BiIn2Ni6Sb [Pmm2] was studied in PET-OMat-S (machine-learned potential), where its VRH shear modulus G equals 43.50 GPa, its E_VRH equals 116.1 GPa and its Poisson's ratio (Voigt–Reuss–Hill average) equals 0.335.

InAlB6N8 [Cm] was studied in PET-OMat-S (machine-learned potential), where its VRH shear modulus G equals 114.5 GPa, its E_VRH equals 287.6 GPa, its maximum zone-centre phonon frequency ω_max of the modelled cell equals 1181 cm⁻¹, its energy of mixing ΔE_mix (reference states: AlB3N4 and InB3N4, both in space group Pm) equals 21.86 meV atom⁻¹, its Poisson's ratio (Voigt–Reuss–Hill average) equals 0.256 and its longitudinal sound speed in the polycrystalline material equals 9.367 km s⁻¹.

Within DFT-r2SCAN, tungsten(VI) oxide (WO3) [P4/nmm] is found to have a VRH shear modulus G of 97.73 GPa, an E_VRH of 244.8 GPa, an elastic stiffness constant C11 of 354.8 GPa, an elastic stiffness constant C12 of 196.6 GPa, an elastic stiffness constant C13 of 88.38 GPa and an elastic stiffness constant C33 of 175.8 GPa.

Within MACE-MPA-0 (machine-learned potential), Mg12CdAgIn2 [I4/mmm] is found to have a VRH shear modulus G of 16.14 GPa, an E_VRH of 42.51 GPa, a maximum zone-centre phonon frequency ω_max of the modelled cell of 232.0 cm⁻¹ and an energy of mixing ΔE_mix (reference states: Mg6AgIn and Mg6CdIn, both in space group P4/mmm) of 1.979 meV atom⁻¹.

magnesium metasilicate (MgSiO3) [C2/m] was studied in DFT-PBE, where its VRH shear modulus G equals 59.97 GPa, its E_VRH equals 159.7 GPa, its Poisson's ratio (Voigt–Reuss–Hill average) equals 0.332, its longitudinal sound speed in the polycrystalline material equals 8.206 km s⁻¹ and its vt (polycrystal) equals 4.117 km s⁻¹. Experiment gives MgSiO3 (Pbca) a Poisson's ratio of 0.215 (295 K, Voigt-Reuss-Hill average of measured elastic constants). Experiment gives MgSiO3 (enstatite, orthorhombic pyroxene) a shear modulus of 75.7 GPa (298 K, isotropic average). Experiment gives MgSiO3 (perovskite, Pnma) a longitudinal speed of sound of 10.7 km/s (300 K) and a transverse speed of sound of 6.69 km/s (298 K). Experiment gives MgSiO3 (phase not stated) a Young's modulus of 90 GPa (ceramic).

La3YO4I4 [I4mm] was studied in SevenNet-l3i5+D3(BJ) (machine-learned potential), where its VRH shear modulus G equals 18.14 GPa, its E_VRH equals 45.47 GPa, its maximum zone-centre phonon frequency ω_max of the modelled cell equals 522.0 cm⁻¹, its energy of mixing ΔE_mix (reference states: LaOI and YOI, both in space group P4/nmm) equals 9.439 meV atom⁻¹ and its Poisson's ratio (Voigt–Reuss–Hill average) equals 0.254.

Ni6Pd3Co2Mn [Pm] was studied in PET-OMat-S (machine-learned potential), where its VRH shear modulus G equals 75.40 GPa, its E_VRH equals 197.0 GPa and its maximum zone-centre phonon frequency ω_max of the modelled cell equals 262.0 cm⁻¹.

Ru2NbTa [P4/mmm] was studied in PET-MAD-S 1.6 (machine-learned potential), where its VRH shear modulus G equals 49.50 GPa, its E_VRH equals 136.9 GPa, its elastic stiffness constant C11 equals 318.0 GPa, its elastic stiffness constant C12 equals 125.3 GPa, its elastic stiffness constant C13 equals 150.6 GPa and its elastic stiffness constant C33 equals 262.3 GPa.

zinc-blende GaSb [F-43m] was studied in PBE+D3, where its VRH shear modulus G equals 27.87 GPa, its E_VRH equals 70.07 GPa, its elastic stiffness constant C11 equals 75.81 GPa, its elastic stiffness constant C12 equals 34.20 GPa, its elastic stiffness constant C44 equals 33.89 GPa and its Poisson's ratio (Voigt–Reuss–Hill average) equals 0.257. In the lab, it shows a shear modulus of 34.2 GPa (isotropic average of measured elastic constants), a Young's modulus of 88 GPa (zincblende, isotropic polycrystal average), a C11 of 88.34 GPa (single crystal, 300 K), a C12 of 40.33 GPa (cubic, single crystal, 298 K), a C44 of 43.25 GPa (zincblende, single crystal, 298 K) and a Poisson's ratio of 0.3 (sphalerite).

beta-magnesium silicide was studied in DFT-PBE, where its VRH shear modulus G equals 45.92 GPa, its E_VRH equals 107.7 GPa, its elastic stiffness constant C11 equals 117.0 GPa, its elastic stiffness constant C12 equals 23.62 GPa, its elastic stiffness constant C44 equals 45.40 GPa and its Poisson's ratio (Voigt–Reuss–Hill average) equals 0.172. In experiments on Mg2Si (Fm-3m), the shear modulus is 47.6 GPa (single crystal, isotropic average of measured single-crystal elastic constants), the Young's modulus is 117.7 GPa, the C11 is 121 GPa (single crystal, 298 K, adiabatic), the C12 is 22 GPa (single crystal, 298 K, adiabatic), the C44 is 46.4 GPa (300 K) and the Poisson's ratio is 0.18.

Al2Ga3InP6 [P1] was studied in PET-OMAD-S (machine-learned potential), where its VRH shear modulus G equals 39.74 GPa, its E_VRH equals 101.8 GPa, its maximum zone-centre phonon frequency ω_max of the modelled cell equals 427.9 cm⁻¹ and its energy of mixing ΔE_mix (reference states: Ga2AlP3 and In2AlP3, both in space group Imm2) equals 6.374 meV atom⁻¹.

Within PET-OMat-S+D3(BJ) (machine-learned potential), GaIn3Se4 [Pm] is found to have a VRH shear modulus G of 15.67 GPa and an E_VRH of 39.54 GPa.

Within SevenNet-l3i5 (machine-learned potential), PtRu3O8 [Cmmm] is found to have a VRH shear modulus G of 86.48 GPa, an E_VRH of 231.9 GPa and a Poisson's ratio (Voigt–Reuss–Hill average) of 0.341.

Al4As3P [P-43m] was studied in GFN1-xTB (tight binding), where its VRH shear modulus G equals 30.47 GPa, its E_VRH equals 79.70 GPa, its maximum zone-centre phonon frequency ω_max of the modelled cell equals 386.6 cm⁻¹, its energy of mixing ΔE_mix (reference states: AlP and AlAs, both in space group F-43m) equals -20.07 meV atom⁻¹, its Poisson's ratio (Voigt–Reuss–Hill average) equals 0.308 and its HV (empirical estimate) equals 4.601 GPa.

AgBiO2 [R-3m] was studied in MACE-MPA-0 (machine-learned potential), where its VRH shear modulus G equals 16.61 GPa, its E_VRH equals 46.47 GPa, its elastic stiffness constant C11 equals 103.3 GPa, its elastic stiffness constant C12 equals 48.05 GPa, its elastic stiffness constant C13 equals 60.21 GPa and its elastic stiffness constant C33 equals 168.1 GPa.

Ce7La [Fm-3m] was studied in PET-OMat-S (machine-learned potential), where its VRH shear modulus G equals 32.23 GPa, its E_VRH equals 73.31 GPa, its elastic stiffness constant C11 equals 58.98 GPa, its elastic stiffness constant C12 equals 21.02 GPa, its elastic stiffness constant C44 equals 45.96 GPa and its maximum zone-centre phonon frequency ω_max of the modelled cell equals 129.2 cm⁻¹.

Ir3Sr2O8 [R-3m] was studied in SevenNet-0 (machine-learned potential), where its VRH shear modulus G equals 29.19 GPa, its E_VRH equals 80.44 GPa, its elastic stiffness constant C11 equals 190.4 GPa, its elastic stiffness constant C12 equals 121.6 GPa, its elastic stiffness constant C13 equals 75.39 GPa and its elastic stiffness constant C33 equals 119.2 GPa.

AuGaGeTe4 [I-4] was studied in MACE-MPA-0 (machine-learned potential), where its VRH shear modulus G equals 13.26 GPa, its E_VRH equals 34.15 GPa, its elastic stiffness constant C11 equals 36.38 GPa, its elastic stiffness constant C12 equals 19.79 GPa, its elastic stiffness constant C13 equals 22.61 GPa and its elastic stiffness constant C33 equals 39.92 GPa.

SnSi2Ge3 [Imm2] was studied in DFT-PBEsol, where its VRH shear modulus G equals 46.86 GPa, its E_VRH equals 115.2 GPa, its Poisson's ratio (Voigt–Reuss–Hill average) equals 0.229, its HV (empirical estimate) equals 7.077 GPa and its longitudinal sound speed in the polycrystalline material equals 5.369 km s⁻¹.

Within DFT-PBE, TaNb3AsP3 [Pmm2] is found to have a VRH shear modulus G of 106.6 GPa, an E_VRH of 268.3 GPa and a Poisson's ratio (Voigt–Reuss–Hill average) of 0.258.

VNbTi2Si8 [C222] was studied in PET-OMAD-S (machine-learned potential), where its VRH shear modulus G equals 114.7 GPa, its E_VRH equals 274.4 GPa, its maximum zone-centre phonon frequency ω_max of the modelled cell equals 433.4 cm⁻¹ and its energy of mixing ΔE_mix (reference states: TiVSi4 and TiNbSi4, both in space group F222) equals 0.361 meV atom⁻¹.

Within PET-OMat-S (machine-learned potential), Ni2FeMn [Pmmm] is found to have a VRH shear modulus G of 60.11 GPa and an E_VRH of 156.1 GPa.

Within MACE-MPA-0 (machine-learned potential), Al3GaZn5MgO12 [Cm] is found to have a VRH shear modulus G of 52.07 GPa, an E_VRH of 140.8 GPa, a maximum zone-centre phonon frequency ω_max of the modelled cell of 741.3 cm⁻¹, an energy of mixing ΔE_mix (reference states: Zn6GaAl3O12 and Mg6GaAl3O12, both in space group Cm) of -2.027 meV atom⁻¹, a Poisson's ratio (Voigt–Reuss–Hill average) of 0.352 and a longitudinal sound speed in the polycrystalline material of 6.951 km s⁻¹.

Al3InAsSb3 [Pm] was studied in PET-OMAD-S (machine-learned potential), where its VRH shear modulus G equals 26.63 GPa, its E_VRH equals 67.83 GPa, its maximum zone-centre phonon frequency ω_max of the modelled cell equals 333.9 cm⁻¹, its energy of mixing ΔE_mix (reference states: Al4AsSb3 and In4AsSb3, both in space group Amm2) equals 9.910 meV atom⁻¹, its Poisson's ratio (Voigt–Reuss–Hill average) equals 0.273 and its HV (empirical estimate) equals 4.022 GPa.

Within DFT-PBE, ilmenite-type calcium tin oxide is found to have a VRH shear modulus G of 55.06 GPa, an E_VRH of 143.4 GPa, an elastic stiffness constant C11 of 224.9 GPa, an elastic stiffness constant C12 of 109.8 GPa, an elastic stiffness constant C13 of 69.34 GPa and an elastic stiffness constant C33 of 165.2 GPa. Experiment gives CaSnO3 (Pnma) a shear modulus of 89.3 GPa (powder, ultrasonic interferometry).

Within DFT-PBEsol, In2Ag2Te3Se [Fmm2] is found to have a VRH shear modulus G of 13.95 GPa, an E_VRH of 38.07 GPa, a maximum zone-centre phonon frequency ω_max of the modelled cell of 187.1 cm⁻¹, an energy of mixing ΔE_mix (reference states: AgInTe2 and AgInSe2, both in space group P-4m2) of 5.619 meV atom⁻¹, a Poisson's ratio (Voigt–Reuss–Hill average) of 0.364 and a longitudinal sound speed in the polycrystalline material of 3.306 km s⁻¹.

Within PBE+D3(BJ), B2 cesium chloride is found to have a VRH shear modulus G of 9.58 GPa, an E_VRH of 24.10 GPa, an elastic stiffness constant C11 of 34.98 GPa, an elastic stiffness constant C12 of 7.42 GPa, an elastic stiffness constant C44 of 7.48 GPa and a Poisson's ratio (Voigt–Reuss–Hill average) of 0.258. As measured, it has a shear modulus of 10.1 GPa (298 K, Hill average of single-crystal elastic constants, ultrasonic), a Young's modulus of 25 GPa (cubic, 293 K, polycrystal average from single-crystal data), a C11 of 36.83 GPa (CsCl type, single crystal, 286 K, adiabatic), a C12 of 9.2 GPa (cesium chloride), a C44 of 8.063 GPa (300 K) and a Poisson's ratio of 0.264 (isotropic value compiled from measured elastic data).

Si5C3Ge2 [Cm] was studied in PET-MAD-S 1.6 (machine-learned potential), where its VRH shear modulus G equals 98.91 GPa, its E_VRH equals 240.1 GPa, its Poisson's ratio (Voigt–Reuss–Hill average) equals 0.214 and its HV (empirical estimate) equals 14.94 GPa.

Within PET-OMAD-S (machine-learned potential), Li4Zn4AsP3 [P-43m] is found to have a VRH shear modulus G of 49.86 GPa, an E_VRH of 119.1 GPa, a maximum zone-centre phonon frequency ω_max of the modelled cell of 399.5 cm⁻¹, an energy of mixing ΔE_mix (reference states: LiZnAs and LiZnP, both in space group F-43m) of 3.752 meV atom⁻¹, a Poisson's ratio (Voigt–Reuss–Hill average) of 0.194 and a longitudinal sound speed in the polycrystalline material of 5.697 km s⁻¹.

Within PET-OMat-S (machine-learned potential), B2 cobalt aluminide is found to have a VRH shear modulus G of 101.8 GPa, an E_VRH of 256.0 GPa, an elastic stiffness constant C11 of 260.2 GPa, an elastic stiffness constant C12 of 133.9 GPa and an elastic stiffness constant C44 of 140.2 GPa. When it is measured, the Young's modulus is 300 GPa (B2, 250 K).

Ag2BrCl [P4/mmm] was studied in DFT (LDA), where its VRH shear modulus G equals 9.93 GPa, its E_VRH equals 28.29 GPa, its Poisson's ratio (Voigt–Reuss–Hill average) equals 0.424, its longitudinal sound speed in the polycrystalline material equals 3.391 km s⁻¹, its vt (polycrystal) equals 1.230 km s⁻¹ and its elastic Debye temperature θD equals 150.9 K.

Bi2S2BrCl [Pmn21] was studied in PET-MAD-S 1.6+D3(BJ) (machine-learned potential), where its VRH shear modulus G equals 12.16 GPa, its E_VRH equals 31.17 GPa, its maximum zone-centre phonon frequency ω_max of the modelled cell equals 298.1 cm⁻¹, its energy of mixing ΔE_mix (reference states: BiSBr and BiSCl, both in space group Pnma) equals 1.589 meV atom⁻¹ and its Poisson's ratio (Voigt–Reuss–Hill average) equals 0.282.